DFT results

trigonal Ti3W3Al2C4 (P-3m1, No. 164) by PET-MAD-S 1.6 (machine-learned potential) → shear modulus (Hill average) 119.5 GPa, Young's modulus (Hill average) 295.6 GPa, elastic constant C11 318.1 GPa, elastic constant C12 93.48 GPa, elastic constant C13 134.6 GPa, elastic constant C33 324.0 GPa
ZnO (P42/mnm) by HSE06@PBE → theoretical smallest direct gap 2.554 eV [lab value: ZnO (P63mc): band gap = 3.4 eV (298 K)]
trigonal TiTaNbC3 (P-3m1, No. 164), P-3m1 site ordering, fraction of unlike pairs = 33% by TPSS → density of states within about 0.4 eV of the Fermi level 0.317 states/eV per atom
tetragonal YBaCuMnO5 (P4mm, No. 99) by PET-OMat-S (machine-learned potential) → lowest optical phonon at the zone centre (negative if imaginary) 84.88 cm⁻¹
cubic RhSb3 (Im-3, No. 204) by LDA → lattice constant a 9.200 Å, density 7.987 g/cm³, mean distance to the nearest neighbour 2.593 Å, shortest distance from Sb to its first shell of neighbours 2.593 Å, longest distance from Sb to its first shell of neighbours 2.959 Å [lab value: a = 9.232 Å (skutterudite, 298 K), density = 7.96 g/cm³ (CoAs3 type, bracketed value, consistent with X-ray cell)]
Mo2PtCo (P3m1) by r2SCAN → density of states within about 0.2 eV of the Fermi level 0.849 states/eV per atom, mean Fermi velocity 3.843 10⁵ m/s, spin polarisation near the Fermi level -1.81 %, largest spin moment on one atom 1.732 μB
rhombohedral Bi2FeAlO6 (R3, No. 146), +2.25% shear deformation between [1-100] and [0001] by PBEsol → magnetic moment 0.50 μB/atom
PtPdNi2Si4 (Pm) by revPBE → density of states within about 0.2 eV of the Fermi level 0.283 states/eV per atom
trigonal Pb3SnI8 (P3m1, No. 156) by LDA → theoretical band gap 1.85 eV
orthorhombic Hf2Nb3CN4 (Immm, No. 71) by LAK → density of states within about 0.2 eV of the Fermi level 0.379 states/eV per atom
rhombohedral Zn5Se2Te3 (R3m, No. 160), (10-10) in-plane biaxial strain of +2%, no out-of-plane cell relaxation by PBE → electron effective mass 0.06 m_e
Tl4V2O7 (P-3m1), +2% uniaxial strain along [1-100], other dimensions held by PW91 → hole mass (harmonic mean over directions) 0.732 m_e
tetragonal MgZnO2 (P4/mmm, No. 123), uniaxial strain ε = +1% along [100] by LDA → lattice constant c 4.175 Å, density 5.442 g/cm³, mean distance to the nearest neighbour 2.087 Å, shortest distance from Mg to its first shell of neighbours 2.087 Å, longest distance from Mg to its first shell of neighbours 2.109 Å, mean transverse strain -0.254 %
monoclinic GaAl2N3 (Cm, No. 8), uniaxial strain ε = +2% along [100] by PET-MAD-S 1.6 (machine-learned potential) → volume 10.9 Å³/atom
tetragonal Mn3Pt (P-4m2, No. 115) by PBEsol → volume 12.6 Å³/atom [lab value: Mn3Pt (Pm-3m): volume = 14.08 Å³/atom (diffraction)]
half-Heusler TiNiSn (F-43m) by PBEsol (remark: without LO-TO splitting) → highest zone-center phonon 254 cm-1 [lab value: highest zone-centre phonon = 255 cm⁻¹ (Raman spectroscopy)]
rhombohedral KBiO2 (R-3m, No. 166), at 7.5 GPa by r²SCAN+D3(BJ) → electron effective mass 0.35 m_e
orthorhombic Cs2AuInBr6 (Pmn21, No. 31) by PBE → theoretical smallest direct gap 0.569 eV
Mg3B2O6 (Pnnm) by HSE06@PBE → theoretical smallest direct gap 7.351 eV
monoclinic In3AlB2N6 (Cm, No. 8), at 5 GPa by PBEsol → theoretical smallest direct gap 0.667 eV
half-Heusler HfPtGe by PBE (remark: doubtful) → electron effective mass 0.27 m_e
LiBSTe (Pmm2) by PBEsol → density of states within about 0.2 eV of the Fermi level 0.169 states/eV per atom, mean Fermi velocity 9.633 10⁵ m/s
hexagonal In2GaAlO6 (P-6m2, No. 187), uniaxial strain ε = -0.8% along [0001] by PBE → theoretical band gap 1.63 eV
rhombohedral Ga2O3 (R-3c, No. 167), keeping the Sc2O3 lattice by MS2 → theoretical smallest direct gap 1.155 eV [lab value: unstrained Ga2O3 (β, C2/m): smallest direct gap = 4.9 eV (ARPES)]